Simulation summary

At the r2SCAN meta-GGA level, KYbSe2 (P63/mmc) shows a hole mass (harmonic mean over directions) of 0.514 m_e.

According to GGA-PBEsol, CoFe₃PdNi (Pm) has a formation energy of 0.03 eV/atom.

At the PBEsol+DMFT level, La₂VWN₄ (Pmma) ((2,2) superlattice) shows a calculated band gap of 0.00 eV.

According to HISS, cubic CaGeO₃ perovskite has an electron effective mass of 0.27 m_e.

According to DFT-LDA, W2Co5Ir5 (Pmmm) (1 + 1 superlattice) (remark: doubtful: it includes the strain energy of another functional's geometry) has a formation energy of -0.14 eV/atom.

According to AM05, AgInSe₂ (R3m) has a calculated band gap of 0.00 eV. Experiment gives AgInSe2 (chalcopyrite, I-42d) a band gap of 1.23 eV.

At the HSE06 hybrid DFT level, PtAlIn (P4/mmm) ((2,2) superlattice) shows a bulk modulus of 121 GPa.

At the PET-MAD-S 1.6 (machine-learned potential) level, Ca₃MgC (Pm3̄m) shows a Poisson's ratio (Hill average) of 0.234, a longitudinal speed of sound in a polycrystal of 5.645 km/s, a transverse speed of sound in a polycrystal of 3.327 km/s and an elastic Debye temperature of 363.6 K.

At the r²SCANh level, Zn₂PN₃ (Cmc2₁) shows a calculated band gap of 3.96 eV. Experimentally, it has a band gap of 3.8 eV (powder, 295 K, diffuse reflectance).

According to r2SCAN meta-GGA, TiCdMg₂ (P4/mmm) has a density of states within about 0.4 eV of the Fermi level of 0.823 states/eV per atom.

According to PET-OMat-S (machine-learned potential), SrNi2Ge (R-3m) has a bulk modulus of 69 GPa.

At the r2SCAN meta-GGA level, SrSiO₃ (Pm3̄m) shows a lattice constant a of 3.662 Å, a density of 5.534 g/cm³, a mean distance to the nearest neighbour of 1.983 Å and a mean distance from Si to its 6 nearest neighbours of 1.831 Å. When SrSiO3 (hexagonal SrSiO3) is measured, the density is 3.65 g/cm³ (single crystal).

According to ωB97X, AgGa₃P₂Se₂ (P4̄m2) has a calculated band gap of 6.08 eV.

According to HSE06 hybrid DFT, 2H-GaP has an electron effective mass of 0.19 m_e. When GaP (F-43m) is measured, the electron mass is 0.254 m_e.

According to r²SCAN+D3(BJ), an ultrathin sheet of In₂O (bilayer, 180° twist, In on top of In) has a lattice constant a of 3.176 Å, a mean distance to the nearest neighbour of 2.411 Å, a height between the outermost atoms of 9.906 Å and a spacing of the two layers' centres of 6.747 Å.

At the GGA-PBEsol level, CaCdO₂ (P4/nmm) ((2,2) superlattice) shows a volume of 13.2 Å³/atom.

At the r2SCAN meta-GGA level, KRbGd₂Se₂S₂ (P2/m) ((1,1) superlattice) (remark: doubtful: it includes the strain energy of another functional's geometry) shows a formation energy of -2.05 eV/atom.

According to GGA-PBEsol, VW₂Si₃C₆ (P3m1) has a density of states within about 0.4 eV of the Fermi level of 0.411 states/eV per atom.

According to GGA-PBEsol, Ti₆GeSb (Amm2) ((1,1) superlattice) has a volume of 16.3 Å³/atom.

According to r2SCAN meta-GGA, CoSnPb (P4/nbm) ((2,2) superlattice) has a density of states within about 0.4 eV of the Fermi level of 0.695 states/eV per atom.

At the WC level, BaSrCaMg (P4mm) (1 + 1 superlattice) shows a calculated band gap of 0.00 eV.

According to OFR2, alpha-Ta₂C (P3̄m1) has a density of states within about 0.4 eV of the Fermi level of 0.269 states/eV per atom.

According to r2SCAN meta-GGA, HfZrTi₂Ir₂ (Pmma) ((2,2) superlattice) has a calculated band gap of 0.00 eV.

At the HSE06 hybrid DFT level, Mn₂CoRhZn₄ (P4/mmm) ((2,2) superlattice) (remark: doubtful: it includes the strain energy of another functional's geometry) shows a formation energy of -0.21 eV/atom.